Computed values

Ti4C2AsSe (P-6m2, no. 187) by DFT (r2SCAN) -> phonon-limited in-plane resistivity ρab at 300 K 28.62 μΩ-cm, 300 K lattice-scattering resistivity along c 42.30 μΩ-cm, electron-phonon coupling constant λ 0.350, electron mean free path λ (300 K) 5.967 nm
Ti3Ir2Ge3 (P-62m, no. 189) by PET-OMAD-S (machine-learned potential) -> ΔEf -0.69 eV per atom
K4Na2AsBi (P-6m2, no. 187) by DFT (r2SCAN) -> computed energy band gap 0.38 eV
Ti4AuZnC2 (P-6m2, no. 187) by SevenNet-0 (machine-learned potential) -> softest optical mode frequency at q = 0 (negative if unstable) 58.60 cm^-1
Cu2CdGeSSe3 (Cm, no. 8), at 1 GPa by HSE12s -> computed lowest direct bandgap 1.289 eV
Cs2SnS2O8 (R-3m, no. 166) by mBJ (remark: doubtful) -> electron band mass 1.55 m₀
Ti2TaLi (P4/mmm, no. 123) by optB88-vdW -> electronic density of states near the Fermi level (within about 0.2 eV) 1.248 states/eV per atom, average band velocity magnitude at EF 2.419 10⁵ m/s
CsRbTe (P4_2/mmc, no. 131) by DFT (r2SCAN) -> electron band mass 0.33 m₀
Ti2Rh6B (Fm-3m, no. 225) by HISS -> computed energy band gap 0.00 eV
CaCu2SiS4 (I-42m, no. 121), on the lattice of SrCu2SiS4 by TASK -> computed energy band gap 2.32 eV
Ca2Co3Pt (R-3m, no. 166) by hybrid DFT (HSE06) -> computed energy band gap 0.00 eV
VNICl3 (P-1, no. 2) by HSE06+D3(BJ) -> volume 25.1 Å³/atom
Al4PAs3 (Pm, no. 6) by r2SCAN0 -> computed energy band gap 3.26 eV
strontium zinc oxide (R-3m, no. 166) by hybrid DFT (HSE06) -> computed lowest direct bandgap 4.418 eV [experimental value: SrZnO2 (Pnma): band gap 3.95 eV (nanostructure, optical absorption edge)]
Ag2ZnGeS4 (I-42m) by DFT-PBEsol -> softest optical mode frequency at q = 0 (negative if unstable) 48.80 cm^-1
Ba3ZnN2O (P4/mmm, no. 123) by DFT-PBEsol -> volume 21.4 Å³/atom